crystal; space group; functional; r2SCAN gap with the coupling [eV]; experiment
Au2Rb6Br3Cl; #12; r2SCAN + SOC; 3.52; -
Sr2SiS4; #40; r2SCAN + SOC; 3.80; Sr2SiS4 (P21/m): optical gap = 4.35 eV (roughly, the onset of absorption, at an unstated temperature, by diffuse reflectance, on a powder)
Hg2TlRbF8; #10; r2SCAN + SOC; 2.27; -
Sr6N3Cl2F; #164; r2SCAN + SOC; 2.15; -
VCa2N3; #15; r2SCAN + SOC; 1.99; -
UO8H7P3; #19; r2SCAN + SOC; 2.37; -
C6H12Cl6N8O2P6; P-1; r2SCAN + SOC; 4.51; -
CsBiNb2O7; Pmc21; r2SCAN + SOC; 3.04; -
lanthanum zirconate (La2Zr2O7); #36; r2SCAN + SOC; 4.24; -
C11H11N3O2S; P-1; r2SCAN + SOC; 3.39; -
MgTl3Li3Cl8; #166; r2SCAN + SOC; 2.23; -
C3H9N9O; P21; r2SCAN + SOC; 4.04; -